Simulation summary

PET-OMat-S (machine-learned potential) gives lanthanum scandate [No. 11] a lowest optical-branch frequency at the BZ center (negative for an imaginary mode) of 101.8 cm^-1, a mean phonon thermal conductivity κph at a temperature of 300 K of 3.742 W/m·K and an average κL at 300 K (isotopically pure) of 3.744 W/m·K. HSE06+D3(BJ) predicts that ZnP2Te [R3m] has a theoretical lowest direct bandgap of 0.699 eV. PET-MAD-S 1.6 (machine-learned potential) gives TaNbCuAl3 [No. 160] (+2% [1-100] uniaxial strain) a lowest optical-branch frequency at the BZ center (negative for an imaginary mode) of 109.3 cm^-1. Experimentally, unstrained MoN (P63mc) has a volume of 10.01 Å³/atom (diffraction). PET-MAD-S 1.6 (machine-learned potential) predicts that molybdenum mononitride [No. 194] (-0.75% [0001] uniaxial strain) has a V/N of 10.0 Å^3/atom. HSE06 predicts that Nb4N2SnS [P-6m2] has an average DOS within approximately ±0.2 eV of the Fermi level of 0.565 states/eV per atom. PBEsol predicts that SrMgZnGa2 [I-4m2] (+1.5% biaxial strain in the (110) plane) has a V/N of 21.9 Å^3/atom. r²SCAN gives SiWO5 [No. 15] a ΔHf of -2.55 eV atom⁻¹. PBEsol predicts that Hf2MoSb [No. 123] has an average DOS within approximately ±0.2 eV of the Fermi level of 0.691 states/eV per atom, an average Fermi velocity of 4.291 10⁵ m/s, a polycrystalline shear modulus in the Voigt-Reuss-Hill approximation of 66.02 GPa, a Young's modulus E in the Hill approximation of 172.6 GPa, a second-order elastic constant C11 of 226.6 GPa and a second-order elastic constant C12 of 123.7 GPa.